Simulation summary

Within r²SCAN, Ba3Ca4O7 in Immm is found to have a calculated energy gap of 2.74 eV.
Within evGW0@r²SCAN, InAlN2 in R3m (+3% biaxial strain in the (10-10) plane, other dimensions held) is found to have a calculated energy gap of 1.57 eV. When Al0.5In0.5N (alloy, wurtzite, P63mc) is measured, the optical gap is 2.56 eV (film, sputtered on sapphire, degenerate n-type 10^20-10^21 cm-3, Burstein-Moss shifted).
W2AgRh in Pmm2 was studied in HSE06, where its calculated energy gap equals 0.00 eV.
Be2ZnCdS4 in Pm (in the unit cell of Be2ZnCdSe4) was studied in sX-LDA, where its calculated energy gap equals 2.61 eV.
Cu2AgAl3O6 in C2/m was studied in r²SCAN0, where its calculated energy gap equals 4.26 eV.
W3MoSe8 in P-6m2 ((0001) biaxial strain, ε = -2.4%) was studied in PBEsol+DMFT, where its calculated energy gap equals 1.00 eV.
Within GW (G0W0 from HSE06), wolframite-type GaTaO4 ((001) biaxial strain, ε = -2.4%) is found to have a calculated energy gap of 5.78 eV. As measured, unstrained GaTaO4 (P2/c) has a band gap of 4.61 eV (powder, diffuse reflectance).
Within GW (G0W0 from r²SCAN), MgZn4S3Se2 in R3m is found to have a calculated energy gap of 3.00 eV.
Within r²SCAN, Rb2PtF4Cl2 in I4/mmm (in the unit cell of Cs2PtF4Cl2) is found to have a calculated energy gap of 2.39 eV.
K2LiAs in R3m was studied in HSEsol, where its calculated energy gap equals 0.86 eV.
Within HISS, V2S3 in R-3c (4 GPa) is found to have a calculated energy gap of 0.00 eV.
Within mBEEF, BeZnSTe in R3m is found to have a calculated energy gap of 1.42 eV.